Nb3W2Mo4 [P-3m1], (01-12) surface by r2SCAN meta-GGA => work function φ 4.21 eV
SrCuF₄ [I4/mcm], temperature: 300 by Boltzmann equation in PET-OMat, on a structure that the potential relaxed and DFT didn't => mean relative phonon linewidth at 300 K (BTE, machine-learning potential) 3.80 %, relative coherence contribution to the lattice thermal conductivity at 300 K (BTE, machine-learned potential) 8.00 %, MLIP-BTE ratio of four-phonon to total scattering for heat-conducting modes at T = 300 K 13.0 %, Λ at κ_cum/κL = 0.5 (MLP-based phonon BTE, 300 K) 24.2 nm
Fe4(PO4)3 [Cc] by r2SCAN+U => magnetic moment per atom 0.00 μB per atom
Pb₂Bi₂O₂S₃ [C2/m], temperature: 900, bands: hse06, carriers: electrons, doping: 19 by r2SCAN's bands fitted to HSE06's (without spin-orbit coupling) => HSE06 energy gap Eg of the underlying band structure 1.56 eV
CaAl₂O₄ [P2₁], wavelength: 193, thickness: 2000, diameter: 80, bias: 5, gap: HSE06, bands: semilocal by HSE06, without spin-orbit coupling => theoretical photodiode Eg 6.01 eV
beta-Si₃N₄, (123̄0) slab by r2SCAN meta-GGA => surface formation energy 2.44 J/m^2; vs expt.: Si3N4 (phase not stated): mean surface energy = 1.8 J/m² (powder, clean, not oxidised)
Ba₂LaTaO₆ [C2/m] by MPB, on r2SCAN with the gap of HSE06 => lower wavelength bound of a waveguide's anomalous-dispersion regime 597 nm
LaSbTe [P4/nmm] by Meep, on r2SCAN+rVV10 => wire-grid polarizer extinction ratio at 365 nm 29.8 dB, wire-grid polarizer transmittance at 365 nm 65 %
MoSn₂ [P6₂22] by r2SCAN meta-GGA => degree of current spin polarization (negative when minority-spin dominated) 0.00 %, minimum plasma frequency over all directions 1.57 eV, largest plasma energy ħω_p along any direction 2.78 eV, ρλ product 30.0 10⁻¹⁶ Ω m², product of bulk resistivity and mean free path along the most favourable axis 23.7 10⁻¹⁶ Ω m², (ρλ)_max (worst axis) 63.3 10⁻¹⁶ Ω m²
NaErF₄ [I4₁/amd] by PBE0 (remark: 4f levels left out) => theoretical Eg (direct) 9.92 eV
orthorhombic perovskite LaScO₃ by G0W0@r2SCAN (with r2SCAN's spin-orbit coupling added) => theoretical G0W0+SOC direct band gap 6.97 eV, theoretical Eg,dir − Eg (G0W0+SOC) 0.00 eV
Y₅GaTe₄ [I4/m] by r2SCAN+rVV10, from the optical spectrum => plasma frequency ωp of the free electrons 3.52 eV
KNaEuNbO₅ [P4/nmm] by HSE06 hybrid DFT => mean free path above which phonons carry half of the heat at 300 K (Boltzmann transport, HSE06) 25.9 nm, Γ_4ph/Γ_total of heat-carrying modes (300 K, BTE, HSE06) 11.6 %
MnCo₅Al₄ [R3̄m] by r2SCAN meta-GGA => G 115 GPa, Young's modulus E 288 GPa
BaTe₂O₆ [Cmcm] by HSE06 hybrid DFT => theoretical band-gap energy 3.33 eV
Ag₂ZnSnS₄ [I4̄2m], temperature: 300, grain: 20, mass of: Ag, mass: 63.5 by Boltzmann equation in r2SCAN, with Ag's mass set to 63.5 => orientation-averaged phonon thermal conductivity at 300 K from the Boltzmann transport equation using r²SCAN and a modified mass for one element 1.51 W/(m·K), phonon thermal conductivity κph in the highest-κ direction at 300 K, from the Boltzmann equation with r2SCAN and a modified mass for one element 1.70 W/(m·K), r2SCAN BTE phonon thermal conductivity κph in the direction of poorest heat conduction at 300 K, with one element assigned a different mass 1.15 W/(m·K), κL,max/κL,min at 300 K (r²SCAN, BTE, mass of one element modified) 1.47, direction-averaged κL at 300 K without isotope scattering (r2SCAN phonon BTE, modified atomic mass for one element) 1.52 W/(m·K), mean phonon Γ/ω at 300 K (r2SCAN BTE, atomic mass of one species altered) 5.22 %
Zr₃GaO [Cmcm], compare: mixture by BEEF-vdW against the same mixture relaxed again => BEEF-vdW decomposition energy ΔEd (compound minus competing-phase mixture) -1 meV/atom
Co3Ge [P63/mmc] by r2SCAN meta-GGA (remark: the magnetic order is undecided) => largest atom-resolved magnetic moment 1.56 Bohr magnetons, Js 1.13 T, abs(P(EF)) 49 %, energy change from FM to the most stable non-FM ordering 2 meV per magnetic atom
Hf2Mo2C3 [C2/m] by the Boltzmann equation for a metal (r2SCAN, scaled by Ziman's formula, with PBEsol's spin-orbit correction) => ρph(77 K) from Ziman's formula (r2SCAN, with any SOC correction) 3.25 uOhm cm
Pr₂MgGeO₆ [P2₁/c] by HSE06 hybrid DFT (remark: 4f levels left out) => theoretical Eg (direct) 6.32 eV, theoretical Eg^SOC 6.19 eV
GeO [P2₁2₁2₁], (010) slab by r2SCAN meta-GGA => ionization energy 5.57 eV
Zr₃SnO₈ [P1̄], wavelength: 193, thickness: 1000, diameter: 30, bias: 2, gap: HSE06, bands: semilocal by a photodiode's simulation (drift-diffusion, with HSE06's gap and AMSET on r2SCAN's bands) => photodiode cut-off frequency 5.60 GHz, QE at 193 nm 100 %, efficiency-bandwidth product 5.60 GHz, saturation current density J_sat 1315.4 A/cm²
LiSc2Mg8 [I4/mmm] by r2SCAN meta-GGA => formation energy from the elements -0.03 eV/atom
NaBiO₂ [C2/c] by HSE06 hybrid DFT => mean atomic volume 15.8 Å³ per atom; vs expt.: volume = 15.60 Å³/atom (diffraction)
NaMn5Br12 [C2/m] by r2SCAN+U+rVV10 => G 11 GPa, Young's modulus E 27 GPa
TmRuZn [Imma] by r2SCAN meta-GGA => formation energy from the elements -0.45 eV/atom
monoclinic WO3 [P21/c] by r2SCAN meta-GGA => theoretical band-gap energy 2.04 eV; vs expt.: band gap = 2.8 eV (monoclinic)
Fe₅Ga₂Si [R3̄m] by DFT (PBEsol) => crystallographic density Dx 8.42 g/cc, decomposition energy ΔEd (compound minus competing phases) 57 meV/atom, N(EF) 0.97 per eV per atom
HfMoTc [Cmcm] by r2SCAN+rVV10 => G 51 GPa, Young's modulus E 143 GPa
TaZn₂Al [P4/mmm], (221) slab by r2SCAN meta-GGA => surface formation energy 2.07 J/m^2
Na₅Gd₄Si₄O₁₆F [I4̄], (110) slab by r2SCAN meta-GGA => surface formation energy 0.99 J/m^2
TiV₃Zn₂C₂ [P3m1] by r2SCAN meta-GGA => formation energy from the elements -0.45 eV/atom